SOGGA11 gives Cu2ZrP2 [P-3m1, no. 164] (cell parameters taken from Cu2ZrAs2) (remark: without LO-TO splitting) a highest optical phonon frequency at Γ of 285 cm-1.

PBEsol gives Au2CuAl [Cmmm, no. 65] (remark: doubtful: it relaxed to a cell whose proportions differ from the given one's by over 8%; without LO-TO splitting) a highest optical phonon frequency at Γ of 227 cm-1.

HSE06 predicts that orthorhombic NiSi [Pnma, no. 62] (remark: without LO-TO splitting) has a highest optical phonon frequency at Γ of 421 cm-1. Experiment gives NiSi (Pnma) a highest zone-centre phonon of 398 cm⁻¹ (film, Raman scattering at room temperature).

PET-OMAD-S (machine-learned potential) predicts that LiCu2Si [Fm-3m, no. 225] (pressurized to 20 GPa) (remark: without LO-TO splitting) has a highest optical phonon frequency at Γ of 531 cm-1.

HISS gives VMnFeSn [F-43m, no. 216] (remark: without LO-TO splitting) a highest optical phonon frequency at Γ of 326 cm-1.

r²SCAN gives In2AlPSb2 [Cm, no. 8] (pressurized to 1 GPa) (remark: without LO-TO splitting) a highest optical phonon frequency at Γ of 416 cm-1.

PBEsol predicts that SrAu2Ga [R-3m, no. 166] (remark: without LO-TO splitting) has a highest optical phonon frequency at Γ of 169 cm-1.

MACE-MPA-0 (machine-learned potential) predicts that Cd3Zn3O2Te4 [Cm, no. 8] (remark: without LO-TO splitting) has a highest optical phonon frequency at Γ of 376 cm-1.

r²SCAN predicts that chalcostibite CuSbS2 (-1.2% isotropic strain within the (100) plane) (remark: without LO-TO splitting) has a highest optical phonon frequency at Γ of 348 cm-1. As measured, CuSbS2 (chalcostibite, Pnma) has a highest zone-centre phonon of 335 cm⁻¹ (film, Raman).

PBEsol gives CMo2 [P-3m1, no. 164] (remark: without LO-TO splitting) a highest optical phonon frequency at Γ of 627 cm-1.

r2SCAN+D3(BJ)-ATM predicts that ZnAl2O4 spinel [Fd-3m] (-3% biaxial strain in the (110) plane, other dimensions held) (remark: without LO-TO splitting) has a highest optical phonon frequency at Γ of 847 cm-1. As measured, unstrained ZnAl2O4 (Fd-3m) has a highest zone-centre phonon of 758 cm⁻¹ (single crystal, Raman).

PBEsol gives CuSn2 [Pnnm, no. 58] (remark: without LO-TO splitting) a highest optical phonon frequency at Γ of 215 cm-1.

r²SCAN predicts that InGa4PBi4 [R3m, no. 160] (cell parameters taken from InGa4PSb4) (remark: without LO-TO splitting) has a highest optical phonon frequency at Γ of 327 cm-1.

r²SCAN gives AuSnSb [F-43m] (remark: without LO-TO splitting) a highest optical phonon frequency at Γ of 89 cm-1.

PET-OMat-S (machine-learned potential) gives TiZr4 [I4/m, no. 87] (remark: without LO-TO splitting) a highest optical phonon frequency at Γ of 172 cm-1.

r²SCAN predicts that Ti2In [Cmcm, no. 63] (-0.75% isotropic strain within the (001) plane) (remark: without LO-TO splitting) has a highest optical phonon frequency at Γ of 280 cm-1.

PBEsol predicts that TaCuGaAl [Pmmm, no. 47] (remark: without LO-TO splitting) has a highest optical phonon frequency at Γ of 353 cm-1.

r2SCAN+D4 gives CsRb5Au2Br4 [C2/m, no. 12] (under biaxial strain of -1.5% in the (001) plane, other dimensions fixed) (remark: without LO-TO splitting) a highest optical phonon frequency at Γ of 98 cm-1.

r²SCAN gives RhCu2Ga [P4/mmm] (+3% uniaxial strain along [110]) (remark: without LO-TO splitting) a highest optical phonon frequency at Γ of 244 cm-1.

PBEsol predicts that BaMgAg2In2 [P-3m1, no. 164] (remark: without LO-TO splitting) has a highest optical phonon frequency at Γ of 192 cm-1.

PBEsol predicts that BaAgAu2Ga [I-4m2, no. 119] (remark: without LO-TO splitting) has a highest optical phonon frequency at Γ of 144 cm-1.

r²SCAN predicts that Mg3RhGa2 [Immm, no. 71] (uniaxial strain ε = +1% along [100]) (remark: without LO-TO splitting) has a highest optical phonon frequency at Γ of 295 cm-1.

r²SCAN predicts that Ba3SrO4 [Pm-3m, no. 221] (+4.5% [110]/[001] shear strain) (remark: without LO-TO splitting) has a highest optical phonon frequency at Γ of 238 cm-1.

r2SCAN+D3(BJ) gives orthorhombic SiS2 [Ibam] (remark: without LO-TO splitting) a highest optical phonon frequency at Γ of 626 cm-1. When it is measured, the highest zone-centre phonon is 630 cm⁻¹ (bulk chain structure of edge-sharing tetrahedra, Raman).

PBEsol gives Ba3Sb2O8 [R-3m] (+2.4% biaxial strain in the (0001) plane, other dimensions held) (remark: without LO-TO splitting) a highest optical phonon frequency at Γ of 738 cm-1.

r2SCAN+rVV10 gives Ge2Sb2Se5 [R3m, no. 160] (remark: without LO-TO splitting) a highest optical phonon frequency at Γ of 223 cm-1.

HSE06 predicts that Ni2Ga2Al [P-3m1, no. 164] (+1% isotropic strain within the (0001) plane) (remark: without LO-TO splitting) has a highest optical phonon frequency at Γ of 337 cm-1.

PBEsol gives Zn3Se2Te [Pmm2, no. 25] (remark: without LO-TO splitting) a highest optical phonon frequency at Γ of 227 cm-1.

r2SCAN+D3(BJ)-ATM predicts that Sr2LaTaSe6 [R-3, no. 148] (remark: without LO-TO splitting) has a highest optical phonon frequency at Γ of 245 cm-1.

LDA gives CuAu-type NbIr (uniaxial strain ε = -1.5% along [100]) (remark: without LO-TO splitting) a highest optical phonon frequency at Γ of 216 cm-1.

PET-MAD-S 1.6 (machine-learned potential) gives TaRh2Al [P4/mmm, no. 123] (remark: without LO-TO splitting) a highest optical phonon frequency at Γ of 333 cm-1.

PBEsol gives VAl [P21/m, no. 11] (remark: without LO-TO splitting) a highest optical phonon frequency at Γ of 386 cm-1.